KN3 (space group R-3m) / HSE06 hybrid DFT / V/N 21 Å³ per atom; vs measured: KN3 (I4/mcm): volume = 16.62 Å³/atom (diffraction)
In₃Au₂Mg₃Ge (space group Cm, monoclinic) / HSE06 hybrid DFT (remark: doubtful: the cell and its end members may not have kept one structure) / mixing energy relative to Mg₃Au₂Ge₄ and Mg₃Au₂In₄ in the C2/m structure 8.262 meV per atom
Al₄PtCo₃ (space group R3, rhombohedral) / PET-OMat-S (machine-learned potential) / bulk modulus B_0 162 GPa
InPdPtSc(110) surface (space group F4̄3m, cubic), 9.2-Å-thick slab / DFT (PBEsol) (remark: doubtful) / N(E) within ~0.2 eV of E_F 0.495 states/eV per atom
SnAs (space group I4mm), (100) surface, 4.0 Å film / r2SCAN meta-GGA / surface energy per unit area 0.5 J m⁻²
Al₄PdAg₃Mg₂ (space group P1, triclinic) / DFT (PBEsol) / V/N 17 Å³ per atom
Mo₁₃Ti₁₃Si₂C₂₄ (space group P1, triclinic), dopants far apart / r2SCAN meta-GGA (remark: doubtful: the cells may differ in a second way, such as a distortion that only some of them made, so their differences needn't come from the stated change) / N(E) within ~0.4 eV of E_F 0.112 states/eV per atom
Pb₂SrO₂Cl₂ (space group C2/m, monoclinic), neutral Pb vacancy defect, pure-element reservoirs, 28-atom supercell / PET-OMAD-S (machine-learned potential) (remark: doubtful: it includes the strain energy of another functional's geometry) / formation energy 4.0 eV
CoAc₄Cl₅ (space group Immm, orthorhombic) / DFT (PBEsol) / formation energy per atom -1.7 eV/atom
GaIn₂Sb₃ (space group P3m1, trigonal) / HSE06 hybrid DFT / calculated E_gap (HOMO-LUMO) 0.000 eV
BiZnCu(110) surface (space group F4̄3m, cubic), 4.4-Å-thick slab / HISS / calculated band gap 0.0 eV
Sr2Cu4GaSn3 (space group P-4m2), neutral Sn vacancy (5-fold site), 30-atom cell / r2SCAN meta-GGA / average outward relaxation of the first-neighbor shell around the defect -0.279 angstrom / largest displacement of a host atom 0.469 angstrom
ZnBaSe₂ (space group Pnma, orthorhombic) / DFT (PBEsol) / lowest Γ-point phonon frequency excluding acoustic modes (imaginary reported as negative) 36.14 cm⁻¹
Al₃Zr₂Hf₂ (space group Cmmm, orthorhombic), neutral Hf vacancy defect, 28-atom supercell / r2SCAN meta-GGA / N(E) within ~0.4 eV of E_F 0.651 states/eV per atom
SnAg₄Pd(110) surface (space group C2/m, monoclinic), 7.6-Å-thick slab / DFT (PBEsol) / E_vac − E_F 4.5 eV
ordered SrTa₀.₅Nb₀.₅O₃ (space group P4/mmm, tetragonal), neutral O vacancy defect (next to 1 Nb and 1 Ta), pure-element reservoirs, 30-atom supercell / OFR2 (remark: doubtful: it includes the strain energy of another functional's geometry) / formation energy 6.2 eV
Sr₈N₄O(001) surface (space group F4̄3m, cubic), 16.2-Å-thick slab / vdW-DF-cx / surface energy per unit area 0.8 J m⁻²
ZnNaSO₄F (space group C2/c, monoclinic), neutral Na vacancy defect, 32-atom supercell / AK13 / total spin magnetic moment of the cell 1 μ_B / maximum local spin moment 0.061 μ_B
LaFeSi2 (space group Cmcm), (100) surface, 4.1 Å film / optB88-vdW (remark: doubtful: it includes the strain energy of another functional's geometry) / surface energy per unit area 1.7 J m⁻²
Hf3TiTe8 (space group R-3m), sheet, 1 layer / rev-vdW-DF2 (remark: doubtful) / N(E) within ~0.2 eV of E_F 0.254 states/eV per atom
Zr6IrSb2 (space group P-62m), As substituting for Sb, 16.7% As / HSE06 hybrid DFT / N(E) within ~0.4 eV of E_F 0.535 states/eV per atom
HgSn₃Pb₂S₆ (space group P1, triclinic) / vdW-DF-cx / calculated largest energy gap near the Fermi level 0.260 eV / calculated E_gap (HOMO-LUMO) 0.260 eV
MoTa₂Si₂C₅ (space group P3m1, trigonal) / PET-MAD-S 1.6 (machine-learned potential) / Voigt–Reuss–Hill shear modulus 88.02 GPa / Hill-averaged Young's modulus 231.6 GPa / elastic stiffness c11 337.8 GPa / elastic stiffness c12 102.8 GPa / elastic stiffness c13 161.3 GPa / elastic stiffness c33 372.7 GPa
WCr2 (space group P63/mmc), (10-10) surface, 4.1 Å film / HISS (remark: doubtful: it includes the strain energy of another functional's geometry) / surface energy per unit area 3.7 J m⁻²